Formula & Symmetry & System & Theory & Remark & Computed bandgap [eV] & experiment \\
\hline
H3AlS3 & No. 19 & - & HSE06@PBE & - & 3.77 & - \\
rutile ZnF2 & P42/mnm & +1.5% shear strain between [001] and [100] & revPBE & - & 3.68 & unstrained ZnF2 (P42/mnm): band gap 7.0 eV \\
Pb3Co6TiSi3 & No. 156 & with the lattice vectors of TiCo6Ge3Si3 & r2SCAN & - & 0.00 & - \\
InTeI & - & 2D slab, uniaxial strain εxx = +3%, x ∥ shortest lattice vector & PW91 & - & 1.83 & - \\
TiLa2O5 & No. 62 & ε_[100] = -3%, uniaxial & r²SCAN0 & - & 6.15 & - \\
β-silicon nitride & - & (0001) in-plane biaxial strain of +3.6%, no out-of-plane cell relaxation & PBEsol & - & 3.87 & unstrained Si3N4 (amorphous): band gap 5.0 eV (298 K) \\
MgCdSe2 & R3m & +1% biaxial strain in the (10-10) plane, other dimensions held & RPBE & - & 1.25 & - \\
SnSi11 & No. 8 & - & PBE & - & 0.28 & - \\
AgHf2 & No. 63 & - & PBEsol & - & 0.00 & - \\
ScGaN2 & P4/mmm & - & PBE & - & 0.00 & - \\
ordered TiS0.5Se1.5 & No. 156 & with the lattice vectors of Mo2SSe3 & optB88-vdW & doubtful: so small a gap may close between the k-points & 0.05 & - \\
Al2B2N3Sb & No. 156 & external pressure of 20 GPa & PW91 & - & 0.00 & - \\
AlGa2NSb2 & No. 44 & - & PBE & - & 0.00 & - \\
cesium hexachlorotellurate & No. 225 & external pressure of 1 GPa & HSEsol & - & 3.16 & Cs2TeCl6 (Fm-3m) at ambient pressure: optical gap 2.51 eV (powder, optical absorption edge) \\
TlAlCdTe4 & No. 82 & with the lattice vectors of CdAlInTe4 & LAK & - & 0.79 & - \\
CdMnTe2 & No. 160 & with the lattice vectors of MnHgTe2 & LAK & - & 1.07 & unstrained CdMnTe2 (alloy, F-43m): band gap 2.2 eV (293 K, optical absorption edge) \\